DFT results

GGA-PBEsol predicts that 6H-carborundum (P63mc) has a low-frequency dielectric constant of 10.6. Experiment gives it a static permittivity of 9.7 (6H, 298 K).

PBE+D3(BJ) gives beta-GaS (P63/mmc) (+1.5% uniaxial strain along [1-100]) a low-frequency dielectric constant of 8.9. Experiment gives unstrained GaS (P63/mmc) a static permittivity of 8.63 (average over crystal directions).

GGA-PBE predicts that ordered Sc0.5Al0.5N (P4/mmm) (at 3 GPa) (remark: doubtful) has a low-frequency dielectric constant of 76.9.

DFT-LDA gives KI (Pm-3m) a low-frequency dielectric constant of 8.1. As measured, KI (cubic, Fm-3m) has a static permittivity of 4.94 (at 2 MHz).

r²SCAN gives As2HgNa4 (R-3m) (on the lattice of Na4HgP2) a low-frequency dielectric constant of 8.6.

GGA-PBE gives ordered AlP0.5As0.5 (P-4m2) (+4.5% shear strain between [001] and [110]) a low-frequency dielectric constant of 11.1.

GGA-PBE gives Ca2F6Sr (I4/mmm) (+1% biaxial strain in the (001) plane) a low-frequency dielectric constant of 9.3.

GGA-PBEsol gives tetragonal zirconium(IV) oxide (+3.6% uniaxial strain along [110]) a low-frequency dielectric constant of 101.0. Measurements on unstrained ZrO2 (tetragonal, P42/nmc) find a static permittivity of 26 (ceramic, 298 K, at 100 kHz).

GGA-PBEsol predicts that CsCl-type rubidium chloride has a low-frequency dielectric constant of 7.7. In experiments on RbCl (NaCl structure, Fm-3m), the static permittivity is 4.9 (300 K).

GGA-PBE gives wurtzite aluminium nitride (P63mc) (at 6 GPa) a low-frequency dielectric constant of 8.5. When AlN (wurtzite, P63mc) at ambient pressure is measured, the static permittivity is 8.8.

DFT-LDA gives barium hydride iodide (P4/nmm) (+3.38% shear strain between [100] and [001]) a low-frequency dielectric constant of 9.4.

GGA-PBE gives CdSSeZn (Pmm2) (+2% biaxial strain in the (010) plane) (remark: doubtful) a low-frequency dielectric constant of 11.4.